Benchmark for Na3AsSO3·7H2O (P21)

### Volume
| source | value | notes |
|---|---|---|
| DFT (r2SCAN) | 10.01 Å³/atom | calculated |
| expt. | 10.14 Å³/atom | diffraction |